Calculated properties

rhombohedral Zn2Cd2SeTe3 (space group R3m), -1.2% biaxial strain in the (0001) plane by GGA-PBE -> calculated bandgap energy 0.42 eV
triclinic MgTiCrO5 (magnesium titanium chromium oxide) (space group P-1) by PBE+U -> volume 12.8 A^3/atom
B2 NiMn (space group Pm-3m) by RPBE -> volume 12.9 A^3/atom [experiment: volume = 13.23 Å³/atom (diffraction)]
cubic titanium nitride (space group Fm-3m), on the lattice of TiC by PW91 -> N(E) within ~0.2 eV of EF 0.465 states/eV per atom, average electron speed at the Fermi level 6.561 10⁵ m/s